Formula; Symmetry; Case; Method; Remark; Result; experimental value
Mn₇Co; I4/mmm, no. 139; -; DFT-r2SCAN; doubtful: it includes the strain energy of another functional's geometry; E_f 0.19 eV atom⁻¹; -
InGaAlAs3; I4mm; -; PET-MAD-S 1.6 (machine-learned potential); -; lowest zone-center optical phonon frequency (negative if imaginary) 42.82 cm^-1; -
Mg₂Pb₂S₃Se; Cmm2, no. 35; -; WC; -; computed energy band gap 0.65 eV; -
B₂S₃ (boron trisulfide); P3₁21, no. 152; -; MACE-MPA-0+D3(BJ) (machine-learned potential); -; V/N 17.8 Å^3/atom; B2S3 (P21/c): volume = 20.04 Å³/atom (diffraction)
CaCo2Ge2; I4/mmm; on the lattice of GdCo2Ge2; PBEsol+U+SOC; -; N(E) within ~0.4 eV of E_F 0.555 states/eV per atom; -
BaSr₃SeTe₃; Amm2, no. 38; under biaxial strain of +2% in the (010) plane; DFT (LDA); -; harmonic average of the effective mass of holes over crystal directions 0.376 m_e; -
LaY₄ScO₉; Cm, no. 8; -; SevenNet-0 (machine-learned potential); -; lowest zone-center optical phonon frequency (negative if imaginary) 51.10 cm^-1; -
HgZn₅Se₄Te₂; P31m, no. 157; -; DFT-HSE06; -; V/N 26.0 Å^3/atom; -
TlYbO2; R-3m; -; MACE-MPA-0 (machine-learned potential); doubtful: it relaxed to a cell whose proportions differ from the given one's by over 8%; E_f -1.99 eV atom⁻¹; -
Ba₃RuFe₂S₉; P-3m1, no. 164; -; OFR2; doubtful: it includes the strain energy of another functional's geometry; E_f -1.03 eV atom⁻¹; -
Sn2SeTe; Cm; -0.5% uniaxial strain along [100]; r²SCAN+rVV10; -; computed minimum direct band gap 0.892 eV; -
B₃AlSb₄; Amm2, no. 38; -; DFT-r2SCAN; without LO-TO splitting; ω_max(Γ) 584 cm^-1; -
PbCdTe₂; C2/m, no. 12; lattice parameters set to PbZnTe₂ values; DFT-r2SCAN; -; "average distance from each atom to its closest neighbor 2.850 Å; average first-shell bond length around the Cd site 2.816 Å"; -
Ba₅Sb₂OSe; P4/mmm, no. 123; -; DFT (LDA); -; "median of the optical transition energies 3.088 eV; harmonic average of the effective mass of holes over crystal directions 0.211 m_e"; -
SrScSb; I4/mmm, no. 139; -; DFT-PBEsol; -; N(E) within ~0.2 eV of E_F 1.280 states/eV per atom; -
Ba₂GaTaO₆; Fm-3m, no. 225; -; DD-RSH-CAM; -; computed energy band gap 6.52 eV; -
CoAl₂TeO₈; Cmmm, no. 65; -; DFT-r2SCAN; -; V/N 9.4 Å^3/atom; -
Ta₂WMoSe₈; P-6m2, no. 187; -; rev-vdW-DF2; -; V/N 21.3 Å^3/atom; -
MgScBi; P4/nmm, no. 129; -; DFT-PBEsol; -; lowest zone-center optical phonon frequency (negative if imaginary) 63.50 cm^-1; -
CoNiCu₃; Imm2, no. 44; -; DFT-r2SCAN; -; E_f 0.10 eV atom⁻¹; -
Cu2MnSiS3Se; Cm; -; MACE-MPA-0 (machine-learned potential); -; "polycrystalline shear modulus in the Voigt-Reuss-Hill approximation 24.19 GPa; Young's modulus E in the Hill approximation 65.37 GPa; Poisson's ratio (Voigt–Reuss–Hill average) 0.351; aggregate compressional wave velocity V_P 5.056 km/s; v_t (polycrystal) 2.423 km/s; elastic-constant Debye temperature T_D 301.9 K"; -
CuAu5In2; Pmm2; -2% biaxial strain in the (010) plane; WC; doubtful: the k-mesh, or the interpolation on it, may be too coarse; N(E) within ~0.2 eV of E_F 0.323 states/eV per atom; -
Mo₂RuCo₃; R-3m, no. 166; -; DFT-r2SCAN; doubtful: the cells may be in different spin or electronic states, so their differences needn't come from the stated change; N(E) within ~0.2 eV of E_F 0.877 states/eV per atom; -
PtCuGaAl; F-43m; -; DFT-PBEsol; -; "N(E) within ~0.2 eV of E_F 0.237 states/eV per atom; Fermi velocity averaged over the Fermi surface 10.72 10⁵ m/s"; -